Simulation summary

## hexagonal tungsten monocarbide (No. 187)
revTPSS results
unit-cell parameter a: 2.899 Å
c-axis length: 2.836 Å
measured: a = 2.91 Å (hP2)

## delta-Y2S3 (P21/m), on the r2SCAN structure
G₀W₀@r²SCAN results
calculated energy band gap: 2.91 eV
measured: band gap = 2.58 eV (monoclinic)

## ScSI (No. 59), cell and ions relaxed in r2SCAN+rVV10
CAM-B3LYP results
calculated minimum direct energy gap: 5.44 eV

## InBr3 (C2/m)
r²SCAN0 results
formation energy per atom: -1.09 eV atom⁻¹
measured: formation enthalpy = -411.1 kJ/mol (298 K)

## monoclinic copper germanium sulphide
BLYP results
volume per atom: 20.2 Å3/atom

## AlB2-type holmium diboride
revPBE+D3 results
volume per atom: 11.5 Å3/atom
measured: volume = 11.85 Å³/atom (diffraction)

## CdI2-type cobalt dibromide
LAK results
remark: in its own antiferromagnetic order
net magnetization: 0.00 Bohr magnetons per atom

## Th<sub>2</sub>S<sub>3</sub> (dithorium trisulfide) (No. 62)
revTPSS results
formation energy per atom: -2.04 eV atom⁻¹
measured: formation enthalpy = -1083.7 kJ/mol (298 K)

## BaGa<sub>2</sub>Si<sub>2</sub>O<sub>8</sub> (No. 15)
HSE06+D3 results
static ε<sub>r</sub>: 7.8
measured: BaGa2Si2O8 (phase not stated): static permittivity = 7.6 (ceramic, microwave frequency)

## Co2MnSn (Fm-3m)
r²SCAN+rVV10 results
volume per atom: 13.0 Å3/atom
measured: volume = 13.57 Å³/atom (diffraction)

## double hexagonal close-packed lanthanum metal
DFT (r2SCAN) results
elastic stiffness coefficient c<sub>44</sub>: 11.1 GPa
elastic stiffness coefficient c<sub>66</sub>: 11.1 GPa

## zinc-blende gallium(III) phosphide
HSE06+D3 results
remark: without LO-TO splitting
highest phonon wavenumber at q = 0 (without LO–TO splitting): 378 cm-1
measured: highest zone-centre phonon = 364.8 cm⁻¹ (far-infrared ellipsometry)

## hexagonal rhenium diboride (No. 194)
vdW-DF-cx results
sound velocity, longitudinal: 7.52 km s⁻¹
transverse sound velocity: 4.68 km s⁻¹
Debye temperature θ<sub>D</sub>: 731 K
measured: Debye temperature = 731 K (hexagonal ReB2 type, 295 K, from elastic constants, resonant ultrasound spectroscopy)

## K<sub>3</sub>B<sub>6</sub>O<sub>10</sub>Br (No. 160)
vdW-DF3-opt2 results
volume per atom: 13.0 Å3/atom
measured: volume = 13.12 Å³/atom (296 K, diffraction)

## rock-salt magnesia
HSEsol results
elastic stiffness coefficient c<sub>33</sub>: 326 GPa
elastic stiffness coefficient c<sub>44</sub>: 158 GPa
elastic stiffness coefficient c<sub>66</sub>: 158 GPa
measured: C44 = 156.2 GPa (single crystal, ultrasonic)

## CsBa<sub>2</sub>SnS<sub>4</sub>Cl (No. 14)
DFT (r2SCAN) results
volume per atom: 31.5 Å3/atom
measured: volume = 30.44 Å³/atom (153 K, diffraction)

## sulvanite Cu<sub>3</sub>VS<sub>4</sub>
PBE0 results
volume per atom: 20.3 Å3/atom
measured: volume = 19.59 Å³/atom (diffraction)

## tetragonal zircon bismuth orthovanadate
SCAN results
volume per atom: 14.3 Å3/atom
measured: volume = 14.63 Å³/atom (diffraction)

## spinel disodium molybdate
BLYP results
volume per atom: 14.3 Å3/atom
measured: volume = 13.50 Å³/atom (298 K, diffraction)

## perovskite RbMnF3 (Pm-3m)
r²SCAN0 results
Mn spin magnetic moment m<sub>s</sub>: 4.29 Bohr magnetons

## V<sub>6</sub>O<sub>13</sub> (hexavanadium tridecaoxide) (No. 12)
SCAN results
net magnetization: 0.21 Bohr magnetons per atom

## Ni<sub>3</sub>Si (trinickel silicide) (No. 221)
rVV10 results
shear modulus (isotropic average): 101 GPa
isotropic Young's modulus: 262 GPa
ν (polycrystalline): 0.293
elastic stiffness coefficient c<sub>11</sub>: 305 GPa
elastic stiffness coefficient c<sub>12</sub>: 164 GPa
elastic stiffness coefficient c<sub>13</sub>: 164 GPa
measured: Young's modulus = 139.3 GPa

## vacancy-ordered double perovskite cesium tin(IV) bromide (No. 225)
BLYP results
calculated minimum direct energy gap: 1.31 eV

## Cs<sub>2</sub>ZnSn<sub>3</sub>Se<sub>8</sub> (No. 19)
DFT (r2SCAN) results
calculated minimum direct energy gap: 1.65 eV
measured: band gap = 2.12 eV (orthorhombic)